optPBE-vdW gives Ti2CoPtNi2Zn2 (No. 21) a volume per atom of 13 Å³/atom.

vdW-DF gives CaMg2AsSb (P3m1) a volume per atom of 27 Å³/atom.

rev-vdW-DF2 gives AuZn2AlTe4 (No. 121) a volume per atom of 30 Å³/atom.

As measured, BaSnO3 (Pm-3m) has a volume of 13.87 Å³/atom (diffraction). rigid-ion Morse (force field) predicts that cubic BaSnO3 (Pm-3m) has a volume per atom of 14 Å³/atom.